DFT results

Q: What does GGA-PBE give for cubic GaAs (-3% isotropic strain within the (001) plane)?
A: The average volume per atom is 23.0 Å3/atom.
When unstrained GaAs (F-43m) is measured, the volume is 22.59 Å³/atom (diffraction).

Q: What does HSE06@PBE give for ZnGa2S4 (No. 111)?
A: The calculated minimum direct band gap is 3.157 eV.

Task: estimate the GGA-PBEsol result for Zn8Se7Te (R3m) (+0.75% uniaxial strain along [0001]).
Answer: average volume per atom 23.2 Å3/atom

Q: What does DFT-LDA give for RhCo3 (No. 65)?
A: The electronic DOS in a window of about ±0.2 eV centered on the Fermi energy is 1.425 states/eV per atom, the spin polarization near the Fermi level is -47.48 % and the maximum atom-resolved spin moment is 1.814 Bohr magnetons.